Simulation summary

1. MgBaGe (P213, cubic), (110) facet, 15.3-Å-thick slab: HSE12s calculated electronic band gap 0.4 eV
2. magnesium tin nitride (I-42d, tetragonal): DFT-PBEsol calculated electronic band gap 1.0 eV [experimental value: MgSnN2 (alloy, Fm-3m): band gap = 2.3 eV]
3. Ta5Te2 (I4/mmm, tetragonal): HSE06+D3(BJ) calculated electronic band gap 0.0 eV
4. CsPbBiCl6 (P312), (11-20) surface, 3.7 Å film: DFT-HSE06 calculated electronic band gap 3.9 eV